{"compound": "NH2-terminated α-cristobalite SiO2(101) (4.9 NH2/nm²)", "system": "band of the umbrella of CH3 bonded to Si (3 modes per cell) at the reacting site after the step N-H* + SiMe3(NMe2) → N-SiMe3* + HNMe2, supercell cross-section 1.6 nm²", "method": "r2SCAN+rVV10", "remark": "such values missed their lab check in r2SCAN+rVV10; one of several forms of this termination; the product may have lower forms", "lowest harmonic frequency in the band [cm^-1]": 1251, "highest harmonic normal-mode frequency within the band [cm^-1]": 1266, "harmonic infrared absorption frequency for surface-normal polarisation [cm^-1]": 1262, "ω_harm (E ∥ surface) [cm^-1]": 1255}
{"compound": "O vacancy near the interface of the (001) face of monoclinic HfO2 on amorphous SiO2", "system": "distance to interface 1 = 2.0 Å, in a-SiO2, Si coordination number 2", "method": "DFT-HSE06", "remark": "one site in one model; this method missed its lab check", "isotropic hyperfine coupling constant A_iso of the 29Si nucleus with the most spin density, charge state +1 [MHz]": -1208.9}
{"compound": "(101) diplatinum silicide surface", "space_group": "I4/mmm, #139", "system": "outer planes as cut: Pt/Pt/Si/Pt at depths of 0.0/1.7/2.5/3.3 Å, axes: 4.0 × 4.0 × 6.0 Å", "method": "r2SCAN+rVV10//rev-vdW-DF2", "remark": "not checked against measurements", "E_vac − EF [eV]": 4.47, "experimental value": "Pt2Si (I4/mmm): work function 5.17 eV (photoemission in ultrahigh vacuum)"}
{"compound": "4H-SiC", "space_group": "P63mc", "system": "As on Si's site next to interstitial O, 4H polytype, charge 0, spin 1/2, on the quasi-cubic site of Si, about C1 symmetry", "method": "DD-PBE0 on HSE06 geometries", "remark": "this charge is never the stable one; probably depends on the cell's size", "summed spin population Σρ(As) [electrons]": 0.01, "summed spin population Σρ(C) [electrons]": 0.30, "summed spin population Σρ(O) [electrons]": 0.01, "summed spin population Σρ(Si) [electrons]": 0.68}